First-principles data

tetragonal YLuGa2O6 (No. 121), at 5 GPa
functional: DFT (PBE)
unit-cell edge length a: 5.336 Å
length of lattice vector c: 7.598 Å
density: 7.665 g/cm3
average distance from each atom to its closest neighbor: 2.011 Å
shortest Ga–neighbor distance in the first coordination shell: 1.900 Å
first-shell Ga bond distance (max.): 1.973 Å

trigonal CuZn3O4 (No. 156)
functional: DFT (PBE)
remark: doubtful: it includes the strain energy of another functional's geometry
ΔHf: -1.28 eV per atom

hexagonal ordered Si0.5Sn0.5 (No. 186), under biaxial strain of -0.5% in the (0001) plane
functional: CHGNet 0.3.0 (machine-learned potential)
lowest ω_opt(Γ) (< 0 if imaginary): 34.34 cm^-1

AlIn2GaO6 (R3), on the lattice of ScIn2GaO6
functional: DFT (PBE)
lowest ω_opt(Γ) (< 0 if imaginary): 111.6 cm^-1

monoclinic ordered SnS1.25Se0.75 (No. 8), under biaxial strain of -1.6% in the (001) plane
functional: HSE06@PBE
calculated band gap: 1.05 eV
measured: unstrained SnS1.25Se0.75 (alloy, P-3m1): optical gap = 1.71 eV (300 K, piezoreflectance)

cubic ordered Mg0.75Zn0.25O (No. 221), [001], [110] shear strain component = +1.5%
functional: DFT (PBEsol)
calculated lowest direct bandgap: 3.297 eV

monoclinic NaNiTe2 (No. 15)
functional: LAK
remark: doubtful: it includes the strain energy of another functional's geometry
ΔHf: -0.34 eV per atom

rhombohedral ordered HfGe0.5Sn0.5 (No. 160)
functional: DFT (PBEsol)
density: 10.64 g/cm3
average distance from each atom to its closest neighbor: 2.743 Å
unit-cell edge length a: 3.563 Å
length of lattice vector c: 23.34 Å
mean Hf-site bond distance (CN = 4): 2.750 Å

triclinic V2Fe7Pb4O17 (No. 1)
functional: r2SCAN meta-GGA
total magnetic moment per atom: 0.20 μB per atom

LiBaLaTeO6 (F-43m)
functional: mBJ
remark: doubtful
hole effective mass mh* harmonically averaged over directions: 1.605 mₑ

orthorhombic SrPbHf2O6 (No. 25)
functional: DFT (PBE)
density: 8.634 g/cm3
average distance from each atom to its closest neighbor: 2.168 Å
unit-cell edge length a: 4.141 Å
lattice parameter b: 8.300 Å
length of lattice vector c: 4.185 Å
mean Hf-site bond distance (CN = 6): 2.086 Å

hexagonal ordered W0.5Mo0.5O2 (No. 187), under biaxial strain of -2% in the (0001) plane
functional: PBE+D3(BJ)
remark: doubtful
strain energy Es: 20.81 meV per atom

B2AsSb (P3m1)
functional: HSE06@PBE
calculated lowest direct bandgap: 1.686 eV

orthorhombic B4N3Sb (No. 44)
functional: PET-OMAD-S (machine-learned potential)
remark: doubtful: it includes the strain energy of another functional's geometry
ΔHf: 0.11 eV per atom

zinc-blende SiC, under biaxial strain of -1% in the (111) plane
functional: r2SCAN meta-GGA
cell volume per atom: 10.2 Å^3/atom
measured: unstrained SiC (F-43m): volume = 10.35 Å³/atom (diffraction)

GaAlAs2 (Cm), +1.5% uniaxial strain along [100]
functional: GFN1-xTB (tight binding)
strain energy Es: 1.454 meV per atom
σ_uniaxial (tensile > 0): 1.368 GPa

In3Al2As5 (Cm), +1.5% biaxial strain in the (100) plane
functional: MACE-MPA-0+D3(BJ) (machine-learned potential)
cell volume per atom: 26.5 Å^3/atom

hexagonal AgCuAl2 (No. 187)
functional: DFT (PBEsol)
cell volume per atom: 14.7 Å^3/atom

Ga7Sb4As3 (R3m)
functional: DFT-LDA
cell volume per atom: 25.7 Å^3/atom

orthorhombic AgAu2 (No. 63), under biaxial strain of -1% in the (001) plane
functional: DFT (PBE)
first-shell Ag bond distance (max.): 2.951 Å
lattice strain perpendicular to the (001) planes: 1.426 %

orthorhombic TiHf2TaO8 (No. 47)
functional: AM05
calculated band gap: 0.00 eV

trigonal ZnSiN2 (No. 156)
functional: DFT (PBEsol)
hole effective mass mh* harmonically averaged over directions: 0.643 mₑ

beta-BiF3, under biaxial strain of +2% in the (001) plane
functional: DFT (PBEsol)
strain energy Es: 3.533 meV per atom
average in-plane stress (tensile positive): 2.572 GPa

monoclinic Zn2ScAl3O8 (No. 8)
functional: r2SCAN+rVV10
electron band mass: 0.39 mₑ

orthorhombic MoReS2Te2 (No. 44), under biaxial strain of +2.4% in the (001) plane
functional: r2SCAN meta-GGA
remark: doubtful: the average over energy may be far from the value at the Fermi level itself, and can even change the other way
near-Fermi-level density of states (DOS, window half-width ≈ 0.4 eV): 0.413 states/eV per atom

MgZnAsCl, 2D slab
functional: PBE+U
remark: doubtful
ionisation energy: 4.86 eV

rhombohedral PbBi2ZrO6 (No. 155), at 6 GPa
functional: r2SCAN meta-GGA
electron band mass: 2.54 mₑ

GeSnO2, sheet
functional: DFT (PBEsol)
remark: doubtful
conduction band minimum below the vacuum level: 2.78 eV

monoclinic BaMgBi2Sb2 (No. 8)
functional: PET-OMAD-S (machine-learned potential)
Voigt–Reuss–Hill shear modulus: 10.68 GPa
Hill Young's modulus EH: 28.99 GPa

hexagonal delafossite CuScO2
functional: DFT-LDA
lowest ω_opt(Γ) (< 0 if imaginary): 48.74 cm^-1

tetragonal Ba3ZrTi2O9 (No. 123), -3.6% biaxial strain in (001), no Poisson relaxation
functional: PBEsol0
calculated lowest direct bandgap: 4.187 eV

Cd2SeTe (R3m), +2% biaxial strain in the (0001) plane
functional: r2SCAN+rVV10
strain energy Es: 5.943 meV per atom
average in-plane stress (tensile positive): 1.496 GPa